With PBE, we obtain for a (111)-cut slab of Pd (palladium) (roughly 9 Å in thickness, outermost Pd sites occupied by Pt) a work function of 5.68 eV.
With vdW-DF, we obtain for tetragonal Ba3GeO5 (space group I4/mcm, #140) (remark: doubtful: it includes the strain energy of another functional's geometry) a formation energy of -2.67 eV per atom.
With WC, we obtain for AlB2-type TaB2 (space group P6/mmm) a density of states within about 0.4 eV of the Fermi level of 0.326 states/eV per atom.
Calculations on monoclinic In8AlGaAs10 (space group Pm, #6) with r²SCAN+rVV10 (remark: doubtful: it includes the strain energy of another functional's geometry) yield an energy of mixing from In4GaAs5 and In4AlAs5 in the R3m structure of 0.474 meV/atom.
When LiTaO3 (R3c) is measured, the band gap is 4.7 eV. With PW91, we obtain for LiNbO3-type lithium tantalate a computed band gap of 3.77 eV.
With PBEsol+D3(BJ), we obtain for Ge substituting for Sn in rutile SnO2 (space group P42/mnm) (1 in 8) (remark: doubtful: it includes the strain energy of another functional's geometry) a substitution energy of 0.42 eV.
In experiments on Ti2O3 (R-3c), the volume is 10.44 Å³/atom (diffraction). Calculations on corundum-type titanium sesquioxide with MACE-MPA-0 (machine-learned potential) yield a volume of 10.6 Å³ per atom.
Calculations on PdTeSe (space group P21/c) with PBE yield a lattice constant a of 6.708 Å, a lattice constant b of 6.362 Å, a lattice constant c of 6.493 Å, a density of 7.504 g/cm³, a mean distance to the nearest neighbour of 2.594 Å and a β of the conventional cell of 90.81 °.
Calculations on a (111) slab of L12 ZrIr3 (6.9 Å thin film) with LDA yield a density of states within about 0.2 eV of the Fermi level of 1.159 states/eV per atom.
With HSE06@PBE, we obtain for trigonal ordered Mg0.5Cd0.5Te (space group P3m1, #156) a computed smallest direct gap of 2.035 eV.
Calculations on fluorite-type CoSi2 (space group Fm-3m) with r2SCAN yield a density of states within about 0.2 eV of the Fermi level of 0.321 states/eV per atom and a mean Fermi velocity of 7.902 10⁵ m/s.
With LAK, we obtain for a (001) slab of tetragonal Li4NF (space group I41/a, #88) (9.8 Å thin film) an ionization potential of 2.57 eV.
With SCAN, we obtain for a (11-20) slab of trigonal Al3Sb2As (space group P3m1, #156) (8.6 Å thin film) an ionization potential of 5.21 eV.
Calculations on a (11-20) slab of rhombohedral CoPtSi4 (space group R-3m, #166) (5.9 Å thin film) with PBE yield a density of states within about 0.2 eV of the Fermi level of 0.483 states/eV per atom.
Calculations on a (100) slab of orthorhombic Ga2NP (space group Pmn21, #31) (5.2 Å thin film) with PBEsol yield a surface energy of 0.83 J/m².
Calculations on trigonal Ir2AlSi2 (space group P-3m1, #164) with PBEsol yield a density of states within about 0.2 eV of the Fermi level of 0.211 states/eV per atom.
With optB88-vdW, we obtain for a two-dimensional crystal of monoclinic HfSSe (space group P21/m, #11) (3 layers thick) an electron affinity of 5.30 eV.
Calculations on 1T-SnSSe with PET-OMat-S+D3(BJ) (machine-learned potential) yield a volume of 24.2 Å³ per atom.
With AM05, we obtain for a (100) film of WMoSi4 (about 8 Å thick ({001} on the underlying tetragonal axes), with Al for the outermost Si) a work function of 3.00 eV.
Measurements on undoped InGaO3 (β-Ga2O3 type, C2/m) find a band gap of 3.3 eV (approximate). Calculations on neutral H(i) in rhombohedral InGaO3 (space group R32, #155) (40-atom host supercell) with r2SCAN yield a computed widest gap near the Fermi level of 2.263 eV and a computed gap between filled and empty levels of 0.000 eV.
With r2SCAN, we obtain for a (11-20) slab of rhombohedral LuScPt2Bi2 (space group R3m, #160) (7.0 Å thin film) a computed band gap of 0.00 eV.
Calculations on the (110) surface of Fe3CoB2 (space group Fmm2) (7.0 Å film) with LDA yield a net magnetic moment of 1.05 μB per atom.
With LDA, we obtain for trigonal Cd3SSeTe (space group P3m1, #156) (remark: doubtful: it includes the strain energy of another functional's geometry) a formation energy of -0.45 eV per atom.
Calculations on a sheet of Al4InGaTe2Se4 with PBEsol yield a hole mass (harmonic mean over directions) of 0.241 m_e and an energy of mixing from In5GaTe2Se4 and Al5GaTe2Se4 as such sheets of 0.227 meV/atom.
Calculations on tetragonal ordered CdS0.5Se0.5 (space group P4/mmm, #123) with PET-MAD-S 1.6 (machine-learned potential) yield a volume of 21.6 Å³ per atom.
With PBEsol, we obtain for the (100) surface of Sc3AlN4 (space group I4/mmm) (4.4 Å film) an electron affinity of 2.70 eV.
Calculations on monoclinic Sb8S6TeSe5 (space group Pm, #6) with PBE+D3(BJ) yield a mean electron effective mass of 0.29 electron masses.
Calculations on Se(S) in tetragonal LaCuOS (lanthanum copper oxysulfide) (space group P4/nmm, #129) (1 out of 8) with PBEsol yield a substitution energy of 0.27 eV.
With PBEsol, we obtain for orthorhombic Hg2PbSnS4 (space group Cmmm, #65) a density of 7.982 g/cm³, a mean distance to the nearest neighbour of 2.784 Å, a lattice constant a of 7.954 Å, a lattice constant b of 11.23 Å, a lattice constant c of 3.983 Å and a mean distance from Pb to its 6 nearest neighbours of 2.864 Å.
Calculations on half-Heusler NbRuSb (space group F-43m, #216) with HSE06@PBE yield a computed smallest direct gap of 2.415 eV.
With r²SCAN+D3(BJ), we obtain for a (10-10) slab of hexagonal Ga3PAs2 (space group P63mc, #186) (3.4 Å thin film) an ionization potential of 5.53 eV.
With PBE, we obtain for Mn6Fe6Ga2AsP (space group I-42m) a net magnetic moment of 1.46 μB per atom.